Simulation summary

| crystal | space group | case | functional | remark | result | experimental value |
|---|---|---|---|---|---|---|
| AgCuCl2 | P3m1 | +2.4% biaxial strain in the (0001) plane | GFN1-xTB (tight binding) | - | average volume per atom 24.2 Å3/atom | - |
| TiMoRu₂Si₂ (titanium molybdenum ruthenium silicide) | Pmc2₁ | - | SevenNet-0 (machine-learned potential) | - | min. optical phonon freq. at Γ (imag. as negative) 63.76 1/cm | - |
| ordered PbSi₀.₅Ge₁.₅ | P3m1 | - | PET-MAD-S 1.6 (machine-learned potential) | - | min. optical phonon freq. at Γ (imag. as negative) 28.94 1/cm | - |
| Cd₄S₄SeSn | I-4m2 | - | PET-OMAD-S (machine-learned potential) | - | min. optical phonon freq. at Γ (imag. as negative) -43.35 1/cm | - |
| bcc Ag | - | - | PBE | - | mass per unit volume 9.996 g/cm3; avg. NN distance r_NN 2.855 Å; unit-cell parameter a 3.297 Å; average distance from the Ag site to its 8 nearest neighbors 2.855 Å | Ag (cubic close-packed, Fm-3m): density 10.5 g/cm³ |
| GeO₆Si₂ | C2 | uniaxial [001] strain of +0.8% | PBEsol | - | energy relative to the unstrained structure 0.186 meV atom⁻¹; stress along the uniaxial loading direction (positive for tension) 0.742 GPa | - |
| Ta3Si | Pm-3n | on the lattice of V3Si | LDA | - | electronic density of states near the Fermi level (within about 0.2 eV) 0.719 states/eV per atom | - |
| ordered In₀.₅Ga₀.₅AlO₃ | R3 | biaxially strained by +1.6% in the (0001) plane | MACE-MPA-0+D3(BJ) (machine-learned potential) | - | energy relative to the unstrained structure 7.020 meV atom⁻¹; average of the two in-plane principal stresses (tension taken as positive) 7.033 GPa | - |
| Bi₂Na₂O₃S | Imm2 | at 2 GPa | MACE-MPA-0 (machine-learned potential) | - | average volume per atom 19.3 Å3/atom | - |
| calcite-type AlBO3 | R-3c | -3% biaxial strain in the (0001) plane | HSE06@PBE | - | calculated lowest direct bandgap 8.148 eV | - |
| K3ScV2O8 | P-3m1 | - | PBE+U | - | average volume per atom 16.1 Å3/atom | volume 15.36 Å³/atom (293 K, diffraction) |
| Pb₂ZrSnO₆ (lead zirconium tin oxide) | P4mm | - | SCAN | doubtful: it includes the strain energy of another functional's geometry | formation energy per atom -2.21 eV per atom | - |
| BaCd₂P₂ (barium cadmium phosphide) | P-3m1 | biaxially strained by -0.8% in the (0001) plane | PBE | - | strain perpendicular to the (0001) plane 0.512 % | - |
| C₃Ge₂Si₃Sn₂ | R3m | - | r2SCAN+rVV10 | - | average volume per atom 16.1 Å3/atom | - |
| CsBiO₂ (cesium bismuth oxide) | R-3m | - | MACE-MPA-0 (machine-learned potential) | - | average volume per atom 20.6 Å3/atom | - |
| Hg2Cd2S3Se | P3m1 | - | PBE | - | Hill shear modulus 15.37 GPa; polycrystalline Young's modulus (Hill) 41.76 GPa; elastic constant C11 71.34 GPa; elastic constant C12 42.36 GPa; elastic constant C13 33.63 GPa; elastic constant C33 80.89 GPa | - |